Ag6AsPO8 (P23) by MACE-MPA-0 (machine-learned potential) -> cell volume per atom 14.8 Å³/atom
ZrTiSi2O8 (P-4m2) by PW91 -> cell volume per atom 22.4 Å³/atom
ordered SnS0.25Se0.5Te0.25 (Pm) by rev-vdW-DF2 -> cell volume per atom 28.1 Å³/atom
ordered W0.75Mo0.25S1.25Te0.5Se0.25 (Pm) by rev-vdW-DF2 -> cell volume per atom 20.4 Å³/atom
alpha-germanium monosulfide by rev-vdW-DF2 -> cell volume per atom 20.9 Å³/atom [expt.: volume 20.48 Å³/atom (diffraction)]
Bi2FeRuO6 (R3) by PET-OMat-S (machine-learned potential) -> cell volume per atom 13.2 Å³/atom
AgGaTe2 (I-42d) by PET-OMAD-S (machine-learned potential) -> cell volume per atom 30.0 Å³/atom [expt.: volume 29.51 Å³/atom (diffraction)]
HfSiTe4 (Cmc21) by PBE -> cell volume per atom 30.7 Å³/atom
Hf2ZrSSe5 (Cm) by r²SCAN+D3(BJ) -> cell volume per atom 24.8 Å³/atom
PtPdCo2Ge4 (Pm) by PBE -> cell volume per atom 14.9 Å³/atom
ordered Cd0.5Zn0.5Se0.5Te0.5 (R3m) by PBE -> cell volume per atom 29.6 Å³/atom
Al3GaN4 (P-43m) by PBE -> cell volume per atom 10.9 Å³/atom